First-principles data

β-NaN3, +2% [0001] uniaxial strain; PET-OMAD-S (machine-learned potential); energy relative to the unstrained structure 1.271 meV atom⁻¹; axial stress under uniaxial loading (tensile positive) 1.406 GPa
Na2ZnGe in F-43m; LDA (VWN); theoretical band gap E_g 0.00 eV
Li2CN2 in I4/mmm, +1% [001] uniaxial strain; HSE06@PBE; theoretical E_g (direct) 4.852 eV
Cu3TaTe4 in P-43m; DFT-r2SCAN; theoretical band gap E_g 1.24 eV
WC-type VN; DFT-PBE; volume 8.6 Å3/atom [experimental value: VN (Fm-3m): volume 8.82 Å³/atom (293 K, diffraction)]
PtAg2 in P-3m1; DFT-PBEsol; resistivity ρ at 300 K 3.2 micro-ohm cm
ordered AlAs0.5Sb0.5 in P-4m2, under biaxial strain of -2% in the (001) plane; rSCAN; energy relative to the unstrained structure 6.983 meV atom⁻¹; ⟨σ_∥⟩ (tension positive) -2.185 GPa
CdCl2 in R-3m, +0.8% [11-20] uniaxial strain; PBE+D3(BJ); volume 25.1 Å3/atom [experimental value: unstrained CdCl2 (R-3m): volume 24.94 Å³/atom (diffraction)]